Simulation summary

formula & space group & system & method & remark & ionization potential [eV] & expt. \\
\hline
PbFCl-type zirconium oxysulfide(001) surface & - & outermost layer S, subsurface Zr, from the bulk band edges & r²SCAN & - & 6.83 & - \\
hafnium(IV) nitride(201) surface & C2/m & outermost layer N, subsurface Hf, from the bulk band edges & HSE & - & 6.07 & - \\
magnesium cyanamide(10-12) surface & P6_3/mmc & outermost layer N, subsurface C, from the bulk band edges & r²SCAN & - & 6.19 & - \\
O5TaV(100) surface & P2_1/c & outermost layer O, subsurface V and O, from the bulk band edges & r²SCAN & - & 8.81 & - \\
tantalum pentoxide(010) surface & Pmmn & outermost layer O, subsurface TaO, from the bulk band edges & HSE & - & 7.94 & - \\
CuGaAl4Se8 & P-42m & (103) surface, ending in 2 Se over 2 Al, from the bulk band edges & r²SCAN & - & 5.59 & - \\
MgO25Ti14(001) surface & C2/c & outermost layer MgTi4O5, subsurface 5 O, from the bulk band edges & r²SCAN+U & - & 2.57 & - \\
BiCoZr(110) surface & F-43m & outermost layer BiCoZr, subsurface BiCoZr, from the bulk band edges & HSE & - & 4.32 & - \\
Ge2P6Sr5(110) surface & Pbam & outermost layer Sr, subsurface P, Sr and GeP, from the bulk band edges & HSE & - & 2.18 & - \\
orthorhombic yttrium fluoride(010) surface & - & outermost layer F, subsurface YF, from the bulk band edges & HSE & - & 10.78 & - \\
AgInO5S(110) surface & C2/c & outermost layer O, subsurface AgOS, from the bulk band edges & r²SCAN & - & 7.24 & - \\
lutetium tantalate(112) surface & I4_1/a & outermost layer O, subsurface 2 O, O and Lu2Ta2, from the bulk band edges & HSE & - & 8.02 & - \\
GaLa3OS5(101) surface & Pnma & outermost layer LaGaS2, subsurface S, from the bulk band edges & HSE & - & 6.15 & - \\
AgAlSTe(110) surface & Cc & outermost layer Ag, subsurface Te, from the bulk band edges & HSE & - & 5.72 & - \\
zinc telluride(110) surface & - & outermost layer ZnTe, subsurface ZnTe, from the bulk band edges & HSE & - & 5.63 & ionisation energy 5.76 eV ((110) face) \\
Zn2Si2AsP3 & C2 & (11-1) surface, ending in ZnSiAsP over SiP, from the bulk band edges & r²SCAN & - & 5.51 & - \\
PbTi3O7 & P21/m & (100) surface, ending in half a plane of Pb over O, from the bulk band edges & r²SCAN & - & 5.56 & - \\
B2FeMnO6(102) surface & P-1 & outermost layer O, subsurface O and MnFeB2O2, from the bulk band edges & HSE & - & 7.50 & - \\
K4Na2O15Si6(10-1) surface & C2/c & outermost layer Na, subsurface O, from the bulk band edges & HSE & - & 5.10 & - \\
C14H26Cu2N4O10(11-1) surface & P-1 & outermost layer H (out of HO), subsurface O (out of HO) and H2O, from the bulk band edges & r²SCAN+rVV10 & - & 5.04 & - \\
O6Sr2TaYb(010) surface & P2_1/c & outermost layer O, subsurface O and SrO, from the bulk band edges & r²SCAN & - & 5.78 & - \\
Ca2MgSi2O7 & P-421m & (001) surface, ending in half a plane of Ca over 2 O, from the bulk band edges & HSE & - & 4.86 & - \\
Nd2S2Te(0001) surface & P-3m1 & outermost layer S, subsurface Nd, from the bulk band edges & HSE & 4f levels left out & 6.16 & - \\
Co2IrO6(101) surface & P4_2/mnm & outermost layer O, subsurface Co, O and O, from the bulk band edges & r²SCAN+U & - & 5.78 & - \\